DFT results

Task: estimate the B3LYP result for cubic Cd4As2I3 (space group Pa-3).
Answer: average volume per atom 34.1 A^3/atom
When it is measured, the volume is 30.46 Å³/atom (diffraction).

Task: estimate the DFT-PBEsol result for Laves phase Bi2Cs.
Answer: average volume per atom 37.2 A^3/atom

Task: estimate the an optimally tuned hybrid with spin-orbit coupling result for LuN (space group Fm-3m) (on the r2SCAN structure).
Answer: computed smallest direct gap 1.25 eV
Measurements on it find a smallest direct gap of 1.6 eV (optical interband edge).

Task: estimate the RPBE result for double perovskite EuBa2SbO6.
Answer: computed band gap 0.00 eV